First-principles data

Q: What does HSE give for GaSn<sub>2</sub>TaO<sub>8</sub> [No. 3]?
A: The computed VBM–CBM gap is 4.5 eV.

Task: estimate the GGA-PBEsol result for BaCuZnAs<sub>2</sub> [No. 119].
Answer: electrical resistivity of a square nanowire 8 nm wide at 300 K 64.7 micro-ohm cm

Task: estimate the r2SCAN, of the electrons alone, at long wavelengths result for RbBi<sub>2</sub>F<sub>7</sub> [No. 59].
Answer: refractive index 1.628 and refractive index anisotropy (Δn) 0.056

Q: What does r²SCAN give for CsTlO2 [I4/mcm]?
A: The formation enthalpy is -0.9 eV per atom.

Task: estimate the HSE result for Cu<sub>2</sub>SiTe<sub>2</sub>S [No. 9].
Answer: computed VBM–CBM gap 0.7 eV

Q: What does r²SCAN give for ScZrGe [No. 139]?
A: The average volume per atom is 21 Å³ per atom.

Task: estimate the PBEsol+DMFT at 600 K result for Tl<sub>2</sub>NiMnO<sub>6</sub> [No. 146] (double counting: following, kelvin: 600).
Answer: magnetic-ion character at the poorer band edge in DMFT, set to 0 if gapless or if a wide band determines the gap 40 %

Task: estimate the r2SCAN+rVV10 result for LiCu<sub>3</sub>HfTe<sub>4</sub> [No. 215].
Answer: electron DOS mass 2.83 m0, lightest principal electron mass 0.92 m0, electron effective mass in the heaviest direction 0.92 m0, energy separation to the next conduction band at the CBM 0.65 eV, hole density-of-states effective mass 1.44 m0 and hole effective mass in the lightest direction 0.67 m0

Q: What does r²SCAN give for CdGe(PO4)2 [C2/m]?
A: The maximum directional lattice thermal conductivity at 300 K from the Boltzmann transport equation with r2SCAN is 6.03 W/m·K, the MFP below which phonons contribute 50% of κ<sub>lat</sub> at 300 K (r²SCAN, BTE) is 6.8 nm, the average LTC at 300 K excluding isotope scattering, from r2SCAN Boltzmann transport calculations is 4.04 W/m·K and the relative weight of four-phonon processes in the scattering of heat-conducting phonons at 300 K (r2SCAN Boltzmann transport) is 15 %.

Q: What does r²SCAN give for PbLaGaS<sub>4</sub> [No. 4]?
A: The net magnetization is 0.0 μB per atom.

Task: estimate the r²SCAN result for Hg3Ge3Si5O17 [C2].
Answer: net magnetization 0.0 μB per atom

Task: estimate the r2SCAN+rVV10 result for Zn2F5 [Cmmm].
Answer: average volume per atom 13 Å³ per atom

Task: estimate the RPBE result for BaGe<sub>3</sub> [No. 194] (compare: mixture).
Answer: GGA-RPBE energy gap 0.00 eV
As measured, it has a band gap of 0 eV (a metal, no gap).

Task: estimate the HSE result for CsXeF7 [P213].
Answer: computed VBM–CBM gap 4.9 eV

Q: What does r2SCAN+rVV10 give for La<sub>3</sub>Po<sub>4</sub> [No. 220]?
A: The formation enthalpy is -1.5 eV per atom.

Q: What does r2SCAN, from the optical spectrum give for KPt2B2 [Cmcm]?
A: The ħω_p (Drude) is 3.45 eV.

Q: What does r²SCAN give for CaCuAs [No. 194]?
A: The average electron effective mass is 0.77 m0.

Q: What does HSE give for LiNi<sub>2</sub>FeO<sub>4</sub> [No. 139]?
A: The formation enthalpy is -1.7 eV per atom.

Task: estimate the PBEsol, harmonic result for GdOsH<sub>8</sub> [No. 107] (element: H).
Answer: lowest Γ-point optical phonon frequency (PBEsol, negative if imaginary) 118 cm^-1, highest zone-centre vibrational frequency in PBEsol neglecting LO–TO splitting 1950 cm^-1, lowest cell-doubling zone-boundary phonon frequency from PBEsol (imaginary frequencies given as negative) -28 cm^-1, most negative imaginary-mode wavenumber calculated with the PBEsol functional (0 if none) -28 cm^-1 and PBEsol highest phonon frequency ω<sub>max</sub> 1952 cm^-1

Task: estimate the HSE result for K<sub>3</sub>HTe [No. 221].
Answer: computed VBM–CBM gap 3.9 eV

Task: estimate the r2SCAN+D4, from the Fermi surface result for RhTe<sub>3</sub> [No. 58].
Answer: mean free-carrier plasma frequency ω<sub>pl</sub> 2.56 eV

Q: What does r²SCAN give for NiRu<sub>2</sub>Be<sub>2</sub>Ge [No. 164]?
A: The average volume per atom is 11 Å³ per atom.

Q: What does r2SCAN+rVV10 give for Ba<sub>3</sub>GeO [No. 221]?
A: The crystallographic density D<sub>x</sub> is 5.45 g cm⁻³, the formation energy with respect to competing phases is 35 meV atom⁻¹, the cohesion energy is 4.25 eV per atom and the N(E<sub>F</sub>) is 0.02 per eV per atom.

Task: estimate the Boltzmann equation in PET-MAD, on a structure that the potential relaxed and DFT didn't result for Rb<sub>2</sub>Cd<sub>5</sub>O<sub>6</sub> [No. 13] (temperature: 300).
Answer: proportion of lattice thermal conductivity due to interband phonon tunnelling at 300 K (Boltzmann transport, machine-learned interatomic potential) 27 %, four-phonon scattering rate normalized to the total rate for heat-carrying phonons at 300 K (BTE with MLP force constants) 10 % and κ-weighted median phonon MFP (MLIP, BTE, 300 K) 8.9 nm